formula; symmetry; method; result; observed
B2 LaMg; Pm-3m, no. 221; r2SCAN; volume 31.5 Å³/atom; volume = 31.05 Å³/atom (diffraction)
USb2S6; C2/m, no. 12; r²SCAN+rVV10; energy of formation -0.67 eV/atom; -
Hf6VAs2; P-62m, no. 189; r2SCAN; "width of hyperbolic range 0.00 eV; mean interband ε2 from 800 to 2500 nm 44"; -
Hf2N2Te; P-3m1, no. 164; r2SCAN; theoretical band gap with spin-orbit coupling 0.00 eV; -
Cd(IO3)F; P2_12_12_1, no. 19; r2SCAN; "mean Bader basin volume (Cd) 14.4 Å³; mean Bader basin volume (I) 15.3 Å³; mean Bader basin volume (O) 15.0 Å³; mean Bader basin volume (F) 13.6 Å³"; -
C6H4CaN2O5; P2_1/c, no. 14; r²SCAN+rVV10; bulk modulus 30 GPa; -
Mg3Zn7Al2; R-3m, no. 166; r2SCAN; "states at the Fermi level per eV per atom of its element (Zn 3d) 0.008; states at the Fermi level per eV per atom of its element (Al 3p) 0.24"; -
La2Rh6As3; P-62m, no. 189; r2SCAN; "quadrupole coupling size (As) 12.5 MHz; highest NQR line (As) 6.49 MHz"; -